With r2SCAN+rVV10, we obtain for La<sub>3</sub>NTe<sub>3</sub> [Pnma] a cell volume per atom of 30.6 A^3/atom. With r2SCAN+U+rVV10, we obtain for NaTl23Cu7MoBr48 [P-1] a cell volume per atom of 29.6 A^3/atom. Calculations on Na<sub>2</sub>PdBr<sub>2</sub>Cl<sub>2</sub> [Cmce] with r2SCAN+rVV10 yield a cell volume per atom of 24.7 A^3/atom. Calculations on KNa<sub>3</sub>Li<sub>2</sub>Sb<sub>2</sub> [R-3m] with r2SCAN+rVV10 yield a cell volume per atom of 24.0 A^3/atom. With r2SCAN+D4, we obtain for W7Sb8Se14 [P3] a cell volume per atom of 27.1 A^3/atom. Calculations on LaBe<sub>3</sub>CoAlO<sub>7</sub> [P31c] with r2SCAN+U yield a cell volume per atom of 9.6 A^3/atom. With r2SCAN+rVV10, we obtain for CuTaSe2 [P63mc] a cell volume per atom of 18.4 A^3/atom. Calculations on Tl<sub>2</sub>SnAs<sub>2</sub>O<sub>6</sub> [P-3m1] with r2SCAN+rVV10 yield a cell volume per atom of 16.6 A^3/atom. Calculations on Y<sub>5</sub>Ta<sub>2</sub>O<sub>12</sub> [C2/m] with r2SCAN+rVV10 yield a cell volume per atom of 13.3 A^3/atom. Calculations on francium oxide (Fr<sub>2</sub>O) [Pnma] with r2SCAN+rVV10 yield a cell volume per atom of 33.4 A^3/atom. With r2SCAN meta-GGA, we obtain for Na<sub>2</sub>MgSi [P6<sub>3</sub>/mmc] a cell volume per atom of 23.4 A^3/atom. With r2SCANh, we obtain for TlGa<sub>26</sub>SbAs<sub>26</sub> [F-43m] a cell volume per atom of 23.1 A^3/atom. Calculations on LaB6H [P4/mmm] with r2SCAN meta-GGA yield a cell volume per atom of 9.3 A^3/atom. Calculations on Ba2Sr2O(O2)3 [P4/mmm] with HSE06 hybrid DFT yield a cell volume per atom of 16.1 A^3/atom. With r2SCAN meta-GGA, we obtain for HfZrN<sub>2</sub> [P4/mmm] a cell volume per atom of 11.8 A^3/atom. Calculations on LiAl<sub>5</sub>O<sub>2</sub>N<sub>4</sub> [P2/m] with r2SCAN meta-GGA yield a cell volume per atom of 10.7 A^3/atom. With r2SCAN meta-GGA, we obtain for Zr<sub>3</sub>Sn<sub>2</sub>ON [P2/m] a cell volume per atom of 17.1 A^3/atom. With r2SCAN meta-GGA, we obtain for hafnium(IV) nitride (Hf<sub>3</sub>N<sub>4</sub>) [Pnma] a cell volume per atom of 12.1 A^3/atom. Experimentally, Hf3N4 (I-43d) has a volume of 10.75 Å³/atom (diffraction). Calculations on TlTi<sub>2</sub>OTe<sub>2</sub> [P4/mmm] with r2SCAN meta-GGA yield a cell volume per atom of 23.6 A^3/atom. Calculations on GaAlTe<sub>3</sub> [Cc] with r2SCAN+rVV10 yield a cell volume per atom of 31.6 A^3/atom. With r2SCAN+rVV10, we obtain for Zn<sub>8</sub>B<sub>12</sub>O<sub>25</sub> [P-43m] a cell volume per atom of 9.0 A^3/atom. Calculations on α-gadolinium molybdate with HSE06 hybrid DFT yield a cell volume per atom of 14.1 A^3/atom. As measured, Gd2Mo3O12 (C2/c) has a volume of 13.74 Å³/atom (300 K, diffraction). Calculations on Cu<sub>13</sub>Se<sub>2</sub>S<sub>5</sub> [P2<sub>1</sub>] with r2SCAN meta-GGA yield a cell volume per atom of 15.8 A^3/atom. With r2SCAN meta-GGA, we obtain for Na<sub>2</sub>CaAl<sub>2</sub>SiO<sub>4</sub>(PO<sub>4</sub>)<sub>2</sub> [Cc] a cell volume per atom of 11.3 A^3/atom. Calculations on Sr<sub>8</sub>Hf<sub>3</sub>Ge<sub>5</sub>O<sub>24</sub> [Pm-3m] with r2SCAN meta-GGA yield a cell volume per atom of 12.0 A^3/atom. Calculations on AlTeI [Pnma] with r2SCAN meta-GGA yield a cell volume per atom of 37.5 A^3/atom. With r2SCAN meta-GGA, we obtain for ScW2N4 [P-3m1] a cell volume per atom of 11.3 A^3/atom. With r2SCAN meta-GGA, we obtain for Th<sub>2</sub>O<sub>2</sub>S [P-3m1] a cell volume per atom of 18.2 A^3/atom. Calculations on Bi<sub>14</sub>O<sub>16</sub>(SO<sub>2</sub>)(SO<sub>4</sub>)<sub>4</sub> [C2] with r2SCAN+rVV10 yield a cell volume per atom of 14.8 A^3/atom. With r2SCANh, we obtain for Cu12Hg5InSn5BSe18S6 [P1] a cell volume per atom of 23.0 A^3/atom. Calculations on YTiO<sub>2</sub>N [P2<sub>1</sub>2<sub>1</sub>2<sub>1</sub>] with r2SCAN meta-GGA yield a cell volume per atom of 11.4 A^3/atom. With r2SCAN+rVV10, we obtain for CuNbSe<sub>2</sub> [Pnnm] a cell volume per atom of 18.5 A^3/atom.